DFT results

trigonal Sn₁₁C [P3m1]
functional: HSEsol
calculated bandgap: 0.00 eV

Ti2PtNiGe2 [P-4m2]
functional: PBEsol
C13: 129.7 GPa
C33: 245.2 GPa
C44: 93.99 GPa
ν_VRH: 0.299
longitudinal wave velocity of the polycrystalline aggregate: 5.543 km s⁻¹
S-wave velocity of the polycrystalline material: 2.968 km s⁻¹

orthorhombic Nb₃WCN₂ [Imm2]
functional: r2SCAN+SOC
cell volume per atom: 11.8 Å³/atom

BaCa3Ag4Sn4 [C2]
functional: MACE-MPA-0 (machine-learned potential)
K_0: 38 GPa

double perovskite tricalcium tungstate, shear strain of +1.5% between the [100] and [010] directions
functional: HSE06
calculated bandgap: 4.70 eV
experiment: unstrained Ca3WO6 (P21/c): band gap 3.6 eV (powder, diffuse reflectance)

B20 PtAl [P213]
functional: HISS
remark: without LO-TO splitting
highest optical phonon frequency at Γ: 356 cm-1

trigonal PtPdTe₃S [P3m1]
functional: rVV10
length of lattice vector a: 4.029 Å
unit-cell parameter c: 10.30 Å
crystal density: 8.213 g/cm³
avg. NN distance r_NN: 2.684 Å

CoCuAl2 [P4/mmm], on the lattice of TiCuAl2
functional: PBEsol
electronic DOS in a window of about ±0.2 eV centered on the Fermi energy: 0.650 states/eV per atom
average v_F: 4.280 10⁵ m/s
spin polarization around the Fermi energy: -21.68 %
maximum local spin moment: 0.440 μB

In2GaNAs2 [P3m1]
functional: PBEsol
lowest q = 0 optical phonon frequency ν_opt (minus sign if imaginary): 36.19 cm-1

orthorhombic Ti₃WO₈ [Immm]
functional: PBEsol+SOC
electronic DOS in a window of about ±0.4 eV centered on the Fermi energy: 0.521 states/eV per atom
maximum local spin moment: 0.382 μB
magnitude of the largest atomic orbital magnetic moment: 0.084 μB

rhombohedral Ti₂V₃Pd [R3̄m], at the lattice parameters of Ti₂V₃Ni
functional: HSE06
lowest q = 0 optical phonon frequency ν_opt (minus sign if imaginary): 171.3 cm-1

trigonal TlLaHgBr₆ [P312], at 1 GPa
functional: HSE06
length of lattice vector a: 7.389 Å
unit-cell parameter c: 6.976 Å
crystal density: 5.151 g/cm³
avg. NN distance r_NN: 2.881 Å
average distance from the Tl site to its 6 nearest neighbors: 3.279 Å

monoclinic SnGe₃O₄ [Pm]
functional: HSE06
calculated minimum direct band gap: 2.281 eV

rhombohedral NaZr₂BiTe₂ [R3̄m]
functional: HSE06
cell volume per atom: 27.8 Å³/atom

cubic NaAg₃HfS₄ [P4̄3m], shear strain of +1.12% between the [001] and [110] directions
functional: PBEsol
calculated bandgap: 1.30 eV

cubic Ba₄Zr₃PbO₁₂ [Im3̄m]
functional: SevenNet-l3i5 (machine-learned potential)
longitudinal wave velocity of the polycrystalline aggregate: 6.204 km s⁻¹
S-wave velocity of the polycrystalline material: 3.512 km s⁻¹
θ_D from the mean sound velocity: 465.4 K

hexagonal Fe₃GaSi₂ [P6/mmm], ε_biax = -1.6% in the (0001) plane
functional: r2SCAN+SOC
magnetic moment: 0.00 μB/atom

tetragonal TaCu₂Al [P4/mmm]
functional: PBEsol
mean ρ_0 × λ over crystal directions: 10.35 10⁻¹⁶ Ω m²
ab-plane ρ × λ: 11.37 10⁻¹⁶ Ω m²
bulk resistivity × MFP, c direction: 8.783 10⁻¹⁶ Ω m²
ν_VRH: 0.313
longitudinal wave velocity of the polycrystalline aggregate: 5.128 km s⁻¹
S-wave velocity of the polycrystalline material: 2.674 km s⁻¹

tetragonal LiSr₂AsO [P4/mmm]
functional: HSE06
cell volume per atom: 21.1 Å³/atom

ferroelectric lithium tantalate
functional: r2SCAN+D3(BJ)-ATM
lowest q = 0 optical phonon frequency ν_opt (minus sign if imaginary): 146.1 cm-1
mean clamped-ion dielectric constant: 4.637
long-wavelength refractive index n_∞ averaged over polarisation directions: 2.153
Δn (n_e − n_o): 0.011
experiment: electronic permittivity 4.75 (single crystal, at 500 nm, along c, square of index near 500 nm, not long-wavelength limit), refractive index 2.18, size of the birefringence 0.006 (single crystal, at 589 nm)

VPbO2 [R-3m], +1% uniaxial strain along [11-20]
functional: PBEsol
magnetic moment: 0.45 μB/atom

rhombohedral Ga₃AlPAs₃ [R3m], ε_biax = +2.4% in the (112̄0) plane
functional: GFN1-xTB (tight binding)
cell volume per atom: 23.8 Å³/atom

tetragonal BaIr₂Sb₂ [I4/mmm]
functional: rev-vdW-DF2
heat of formation: -0.45 eV/atom

trigonal MgZn₃O₄ [P3m1], +0.75% [0001] uniaxial strain
functional: HSE06
calculated bandgap: 2.90 eV
experiment: Mg0.25Zn0.75O (alloy, wurtzite, P63mc): band gap 3.8 eV (film, 300 K, optical absorption)